wurtzite ZnSe (P63mc), at 1 GPa
functional: GGA-PBEsol
lowest zone-centre optic mode frequency (negative when imaginary): 52.65 cm^-1
mean κ_lat (T = 300 K): 16.80 W/m-K
phonon thermal conductivity perpendicular to the c-axis at 300 K: 16.45 W/m-K
κL along the c axis at 300 K: 17.49 W/m-K
Tr(κL)/3 at 300 K with zero isotopic mass variance: 17.55 W/m-K
expt.: ZnSe (F-43m) at ambient pressure: thermal conductivity = 19 W/(m K) (300 K); ZnSe (cubic, F-43m) at ambient pressure: thermal conductivity = 18 W/(m K) (single crystal)